{"formula": "BiMn", "sg": "P63/mmc", "case": "(10-10)-oriented surface, film thickness 14.6 Å", "xc": "PET-OMat-S (machine-learned potential)", "surface energy [J/m²]": 0.64}
{"formula": "Sc5Y2N7", "sg": "R-3m", "xc": "r2SCAN", "formation energy [eV per atom]": -2.12}
{"formula": "SnSeO4", "sg": "Pnma", "case": "Bi-for-Sn substitution, 1 of 4 replaced", "xc": "revPBE", "theoretical widest gap near the Fermi level [eV]": 1.198, "theoretical gap between filled and empty levels [eV]": 0.000}
{"formula": "beta-GaS", "sg": "P63/mmc", "case": "two-dimensional crystal, 2-layer", "xc": "HSE06@PBE", "theoretical band gap [eV]": 2.80, "measured": "GaS (beta-GaS, hexagonal layered, P63/mmc): band gap 2.44 eV (few layers, 10.3 nm, spectroscopic imaging ellipsometry)"}
{"formula": "SnAgAu2", "sg": "Cmcm", "case": "(001)-oriented surface, film thickness 9.8 Å", "xc": "PBEsol", "mean distance to the nearest neighbour [Å]": 2.889, "distance between the film's outermost nuclei [Å]": 7.368, "shortest distance between two atoms [Å]": 2.872}
{"formula": "epsilon-FeSi", "case": "(001)-oriented surface, film thickness 8.8 Å", "xc": "PBEsol", "remark": "doubtful", "work function [eV]": 4.65}
{"formula": "α-quartz SiO2", "sg": "P3221", "xc": "PBEsol", "lattice constant a [Å]": 4.948, "lattice constant c [Å]": 5.441, "density [g/cm³]": 2.594, "mean distance to the nearest neighbour [Å]": 1.621, "shortest distance between two atoms [Å]": 1.621, "measured": "a = 4.912, c = 5.404 Å (diffraction), density 2.65 g/cm³ (β-quartz (low-temperature form, trigonal), 293 K)"}
{"formula": "LiCaN", "sg": "Pnma", "case": "neutral Ca-on-Li antisite, 24-atom cell, from the pure elements", "xc": "PBEsol", "formation energy [eV]": 1.76}
{"formula": "ReAgLiI6", "sg": "R3", "case": "two-dimensional crystal, layer number N = 1", "xc": "r2SCAN", "largest spin moment on one atom [μB]": 2.265}
{"formula": "zinc-blende ZnS", "case": "neutral native Zn interstitial, supercell size: 32 atoms, chemical potential limit: Zn-rich", "xc": "SevenNet-l3i5 (machine-learned potential)", "formation energy [eV]": 2.53}
{"formula": "Ta6Mo", "sg": "C2/m", "case": "(001) surface, 14.5 Å film", "xc": "r2SCAN", "remark": "doubtful: it includes the strain energy of another functional's geometry", "surface energy [J/m²]": 2.96}
{"formula": "CoTiO3", "sg": "R-3", "xc": "r2SCAN", "magnetic moment [μB per atom]": 0.60}
{"formula": "Hf2S2TeSe", "sg": "P3m1", "case": "neutral S vacancy (site 4 of 4), 36-atom cell", "xc": "PBE+D3(BJ)", "remark": "doubtful", "density of states within about 0.4 eV of the Fermi level [states/eV per atom]": 0.317}
{"formula": "2H-SiC", "case": "(10-10)-oriented surface, d_slab = 13.4 Å, hydrogen termination", "xc": "HSE06@PBE", "theoretical band gap [eV]": 3.60, "measured": "bulk SiC (2H, P63mc): band gap 3.3 eV (indirect)"}
{"formula": "ordered ZnS0.5Se0.5", "sg": "P3m1", "case": "(11-20)-oriented surface, film thickness 3.8 Å", "xc": "BLYP+D3", "remark": "doubtful: it includes the strain energy of another functional's geometry", "surface energy [J/m²]": 0.67}
{"formula": "VTiGe4", "sg": "F222", "case": "neutral Ti on the vanadium site, 36-site supercell, all Δμ = 0 relative to the elemental phases", "xc": "PET-OMat-S (machine-learned potential)", "formation energy [eV]": -0.79}
{"formula": "fcc NiH", "case": "(001)-oriented surface, film thickness 7.3 Å", "xc": "PBEsol", "work function [eV]": 4.98}
{"formula": "Na4MgTe2Cl2", "sg": "I4/mmm", "xc": "PBE", "elastic constant C13 [GPa]": 16.01, "elastic constant C33 [GPa]": 28.85, "elastic constant C44 [GPa]": 11.80, "Poisson's ratio (Hill average)": 0.277, "longitudinal speed of sound in a polycrystal [km/s]": 3.702, "transverse speed of sound in a polycrystal [km/s]": 2.058}
{"formula": "Ti3TaSi4", "sg": "Pmmm", "case": "neutral Ti vacancy defect (site 1 of 3), 32-site supercell, all Δμ = 0 relative to the elemental phases", "xc": "MACE-MPA-0 (machine-learned potential)", "formation energy [eV]": 1.72}
{"formula": "B1 AlN", "case": "C-for-N substitution, 6.25% C doping", "xc": "PBEsol", "lattice constant a [Å]": 4.059, "mean distance from the doped site to its 6 nearest neighbours [Å]": 2.028, "change in volume per atom [%]": 1.082}
{"formula": "PbHfBa2O6", "sg": "P4/mmm", "case": "Sb-for-Pb substitution, 1 of 4 replaced", "xc": "PBEsol", "remark": "doubtful", "substitution energy [eV]": -1.77}
{"formula": "PbSiGe2", "sg": "Pmm2", "xc": "PBEsol", "density of states within about 0.4 eV of the Fermi level [states/eV per atom]": 0.113}
{"formula": "monoclinic Ga2Se3", "case": "(010)-oriented surface, film thickness 6.0 Å", "xc": "HSE06@PBE", "electron affinity [eV]": 3.87}
{"formula": "GeSi2N4", "sg": "Pm", "case": "O-for-N substitution (site 5 of 8), 1 of 16 replaced", "xc": "vdW-DF-C09", "theoretical widest gap near the Fermi level [eV]": 1.910, "theoretical gap between filled and empty levels [eV]": 0.000}
{"formula": "SnZnCu2S4", "sg": "I-42m", "case": "neutral Cu on the Sn site, supercell size: 32 atoms", "xc": "BLYP+D3", "theoretical gap between filled and empty levels [eV]": 0.000}
{"formula": "Al2NiRh", "sg": "P4/mmm", "case": "(110)-oriented surface, film thickness 10.4 Å", "xc": "LDA", "work function [eV]": 4.99}
{"formula": "ordered Mg0.5Zn0.5O", "sg": "R-3m", "case": "(11-20)-oriented surface, film thickness 7.5 Å", "xc": "PBEsol", "surface energy [J/m²]": 1.92}
{"formula": "ordered Hf0.5Ti0.5S2", "sg": "Pc", "case": "Cl-for-S substitution (site 4 of 4), 1 of 16 replaced", "xc": "PBE", "remark": "doubtful: the cell isn't fully relaxed", "net spin moment of the cell [μB]": 0.004, "largest spin moment on one atom [μB]": 0.005}
{"formula": "Zn8S7Se", "sg": "Pm", "xc": "PW91", "theoretical widest gap near the Fermi level [eV]": 1.907, "theoretical gap between filled and empty levels [eV]": 1.907}
{"formula": "CdBe3S3Se", "sg": "R3m", "case": "(11-20)-oriented surface, film thickness 5.4 Å", "xc": "PBEsol", "mean distance to the nearest neighbour [Å]": 2.129, "distance between the film's outermost nuclei [Å]": 4.730, "shortest distance between two atoms [Å]": 2.022}
{"formula": "Ge5Si", "sg": "Imm2", "case": "(100)-oriented surface, d_slab = 4.0 Å, hydrogen termination", "xc": "HSE06", "theoretical smallest direct gap [eV]": 2.891}
{"formula": "In4AlP2As3", "sg": "C2", "xc": "SCAN", "remark": "doubtful: it includes the strain energy of another functional's geometry", "formation energy [eV per atom]": -0.39}